Calculated properties

With PBEsol, we obtain for Ru4RhCo3 (space group Pmm2) (+2% biaxial strain in the (001) plane) an a of 2.688 angstrom, a b-axis lattice constant of 4.196 angstrom, a lattice parameter c of 8.900 angstrom, a ρ_calc of 11.31 g/cm3, a ⟨dNN⟩ of 2.562 angstrom and a shortest bond length from Co to its first coordination sphere of 2.522 angstrom.
Calculations on Y4Mn13B4 (space group Cmmm) with PBE yield a highest spin moment of any atom of 2.840 μ_B.
With PBE, we obtain for PdNiZn2 intermetallic (space group P4/mmm, no. 123) an a of 3.033 angstrom, a lattice parameter c of 5.780 angstrom, a ρ_calc of 9.239 g/cm3 and a ⟨dNN⟩ of 2.558 angstrom.
Calculations on Fe7Pt8Pd intermetallic (space group Cmmm, no. 65) with PBE yield an average DOS within approximately ±0.4 eV of the Fermi level of 0.779 states/eV per atom, a spin polarization around the Fermi energy of -33.22 % and a highest spin moment of any atom of 3.028 μ_B.
With PET-OMAD-S+D3(BJ) (machine-learned potential), we obtain for the scandium gallium nitride ScGaN2 (space group R-3m, no. 166) an E_form of -1.24 eV per atom.
With PET-OMat-S+D3(BJ) (machine-learned potential), we obtain for HfZrSe4 (space group P-3m1) (+0.75% biaxial strain in the (0001) plane) a mean atomic volume of 24.6 Å³/atom.
Calculations on β-brass (CuZn) (space group Pm-3m, no. 221) (-2.4% biaxial strain parallel to (110)) with SevenNet-l3i5 (machine-learned potential) yield a mean atomic volume of 12.7 Å³/atom. Measurements on unstrained CuZn (Pm-3m) find a volume of 12.77 Å³/atom (diffraction).
With rev-vdW-DF2, we obtain for Ru2CoSn (space group Fm-3m) an E_form of 0.17 eV per atom.
With r2SCAN, we obtain for Ti3C2Si (space group P63/mmc) a mean atomic volume of 12.0 Å³/atom. Experimentally, it has a volume of 11.89 Å³/atom (diffraction).
Calculations on LaYAl2O6 (space group P4/mmm) with PBEsol yield a K0 of 212 GPa.
With r2SCAN, we obtain for the magnesium titanium cobalt carbide MgTiCo6C2 (space group P4/mmm, no. 123) (under uniaxial strain of -2% in the [100] direction) (remark: doubtful: the average over energy may be far from the value at the Fermi level itself, and can even change the other way) an average DOS within approximately ±0.2 eV of the Fermi level of 0.440 states/eV per atom.
Calculations on B2 RuAl (space group Pm-3m) with r2SCAN+rVV10 yield an average DOS within approximately ±0.2 eV of the Fermi level of 0.740 states/eV per atom, an average Fermi velocity of 5.907 10⁵ m/s, a shear modulus (VRH average) of 121.1 GPa, a VRH-averaged elastic modulus E of 308.3 GPa, an elastic modulus C11 of 356.6 GPa and an elastic modulus C12 of 160.3 GPa. Experimentally, it has a shear modulus of 106 GPa (polycrystal, experimental column of Table 8) and a Young's modulus of 271 GPa (polycrystal, experimental column of Table 8).
With r2SCAN+rVV10, we obtain for 2H-tungsten ditelluride a K0 of 40 GPa.
Calculations on the scandium bismuth iron oxide ScBiFe2O6 (space group R3, no. 146) (+4.5% biaxial strain parallel to (0001)) with PBE yield a calculated energy gap of 0.00 eV.
Calculations on the chromium tungsten nitride CrWN2 (space group P-3m1, no. 164) (under uniaxial strain of +2% in the [0001] direction) with PBEsol (remark: doubtful) yield a calculated energy gap of 0.00 eV.
With PBE, we obtain for Mg8Pt3Ni3Si2 (space group R32) a highest spin moment of any atom of 0.000 μ_B.
With MEAM (force field), we obtain for Mn2Fe5 intermetallic (space group R-3m, no. 166) (under uniaxial strain of +1.5% in the [0001] direction) an energy relative to the unstrained structure of 1.551 meV per atom and a tension-positive uniaxial stress of 2.798 GPa.
Calculations on TaTiC2 (space group R-3m) (+2.4% uniaxial strain along [1-100]) with PET-OMAD-S (machine-learned potential) yield an energy relative to the unstrained structure of 6.710 meV per atom and a tension-positive uniaxial stress of 8.765 GPa.
Calculations on GeSi3O8 (space group Cmmm, no. 65) ((001)-plane biaxial strain: +1%, cell clamped out of plane) with HSE06@PBE yield a calculated lowest direct bandgap of 5.684 eV.
Calculations on the ruthenium silicide RuSi2 (space group Fm-3m, no. 225) with PBEsol yield a ρ_calc of 5.823 g/cm3, a ⟨dNN⟩ of 2.442 angstrom, an a of 5.639 angstrom and a mean distance between the ruthenium site and the 8 closest atoms of 2.442 angstrom.
With PBE, we obtain for Ta2O5 (space group Cm) (+0.8% uniaxial strain along [001]) an effective mass of electrons of 2.28 m_e.
Calculations on Zr2TaCo3 intermetallic (space group Cm, no. 8) with LDA yield an average DOS within approximately ±0.4 eV of the Fermi level of 1.030 states/eV per atom, a spin polarization around the Fermi energy of -10.75 % and a highest spin moment of any atom of 0.830 μ_B.
Calculations on a 2D form of cadmium mercury bromide CdHgBr4 (uniaxially strained in-plane by +1.6%, normal to a shortest lattice vector) with HSE06@PBE yield a calculated lowest direct bandgap of 3.218 eV.
Calculations on Al2NP (space group R3m, no. 160) (under uniaxial strain of -0.8% in the [1-100] direction) with r2SCAN+D3(BJ)-ATM (remark: without LO-TO splitting) yield an ω_max(Γ) of 664 cm⁻¹.